First-principles data

Compound, Space group, System, Functional, Remark, Theoretical band gap [eV], measured
Pb4Rh2Mn, No. 123, -, r²SCAN+rVV10, not the ground state, 0.0, -
C26H10F2N4S2, P-1, -, HSE06+D3, -, 0.9, -
ZnAuBa, No. 63, -, DFT-HSE06, -, 0.0, -
SrAu2SnSe4, I222, at 8 GPa, DFT-HSE06, -, 0.3, -
Ge7C, No. 25, -, HSEsol, -, 0.0, -
Ir3NbTaCa, No. 139, -, SCAN+rVV10, -, 0.0, -
MgSiAsP, Cc, P1 order with 67% unlike pairs, ωB97X, -, 6.3, -
SnPSe, No. 52, -1% biaxial strain in the (001) plane, r²SCAN+rVV10, -, 1.5, -
AlYIn, No. 189, on the lattice of InYZn, DFT-r2SCAN, -, 0.0, -
ZrHf5C2, No. 5, on the lattice of Hf5ZrO2, BEEF-vdW, -, 0.0, -
ZnMgPb2S4, No. 6, -, DSH, -, 3.0, -
CrVCaB6, No. 44, -0.8% biaxial strain in the (001) plane, HSE12s, -, 0.0, -
Ni2Co3Mn, No. 38, -, HISS, -, 0.0, -
CO2-III, Cmce, at 2 GPa, HSE06+D3, -, 8.5, -
Zn5In2S8, I-4m2, -0.8% uniaxial strain along [110], DFT-HSE06, -, 2.7, unstrained Zn5In2S8 (hexagonal): band gap 2.84 eV
Ga2AlP3, Cm, -, mBJ, -, 2.3, -
monoclinic ZrO2, -, +4.5% shear strain between [100] and [010], DFT-HSE06, -, 5.3, unstrained ZrO2 (P21/c): band gap 5.5 eV
CuGaSeTe, R3m, -, r²SCAN+rVV10, -, 0.0, "CuGaSeTe (I-42d): band gap 1.5 eV (film, optical transmittance and reflectance)"
N, No. 2, -1.5% uniaxial strain along [010], r²SCANh, -, 8.4, "N2 (Pa-3): optical gap 8.5 eV (film, 6 K, VUV absorption)"
Ca2HfNb3Ir4, C222, at 4 GPa, DFT-PBEsol, -, 0.0, -
zinc-blende CdTe, F-43m, -, DFT-HSE06, -, 1.5, "band gap 1.47 eV (zinc blende, 298 K)"
V3B4, No. 71, +4.5% shear strain between [001] and [010], DFT-PBEsol, -, 0.0, -
Ge2SeTe, -, "sheet, -1.5% uniaxial strain along a shortest lattice vector", GLLB-SC, -, 0.9, -
Mo2TiS6, No. 8, -1% biaxial strain in the (100) plane, r²SCAN+D3(BJ), doubtful: the gap is so narrow that the bands may be crossed or inverted, 0.1, -
CuNb3, No. 223, on the lattice of Nb3Au, DFT (LDA), -, 0.0, -
Pb4SSe2Te, No. 74, Imma order with 46% unlike pairs, RS-DDH+SOC, "doubtful: the k-mesh, or the interpolation on it, may be too coarse", 0.2, -
RbMgCrCl6, P312, spins alternating (10-11) planes, DFT-HSE06, -, 4.3, -
HfSSe, No. 186, +0.75% uniaxial strain along [1-100], MS0, -, 1.1, -
GaAs, No. 10, -, LDA (VWN), -, 0.0, "GaAs (phase not stated): band gap 1.5 eV (onset of fitted square-root DOS curve after zero-loss subtraction, EELS)"
AuSrGe2, No. 63, "+2% biaxial strain in the (001) plane, other dimensions held", BLYP, -, 0.0, -
CTe2, No. 60, -, TASK, -, 1.6, -
Bi3Ca7O2, No. 139, "+2.4% biaxial strain in the (001) plane, other dimensions held", DFT (LDA), -, 0.0, -